DFT results

Within r2SCAN, Pt3Y5 [P63/mcm] is found to have a magnetization M of 0.00 μ_B/atom.
Al2O11Te4 [P1] was studied in HSE06, where its clamped-ion dielectric permittivity ε(∞) equals 2.83, its lowest zone-centre optical mode frequency equals 31 1/cm and its frequency of the highest optical mode at the Γ point (LO–TO splitting included) equals 947 1/cm.
Within HSE06, Bi2GeO5 [Cmc21] is found to have a mean atomic volume of 14.9 Å^3/atom. In experiments on it, the volume is 14.46 Å³/atom (diffraction).
Within r²SCAN+rVV10, Ga4SSe3 [P21/m] is found to have a theoretical density of 4.76 g/cm^3, an E_compound − E_competing phases of 6 meV atom⁻¹ and a cohesive energy E_c of 3.61 eV atom⁻¹.
Ge2Zr [Cmcm] was studied in r²SCAN with the coupling to phonons, where its electronic heat capacity coefficient calculated with r2SCAN, after any correction for spin-orbit interaction equals 2.31 mJ/(mol K²).
Sc6ReO12 [R-3] was studied in r²SCAN with the gap of HSE06, with independent particles, where its thin-film extinction coefficient (k) at λ = 248 nm equals 0.87 and its n_film(248 nm) equals 2.30.
Within r²SCAN, on the structure from r²SCAN, of the electrons alone, at long wavelengths, AgBa2O4Sc [P4/mmm] is found to have an index of refraction computed with r²SCAN of 2.116 and a Δn (r2SCAN) of 0.074.
Within HSE06, CsTe4 [P21/c] is found to have a mean atomic volume of 42.4 Å^3/atom.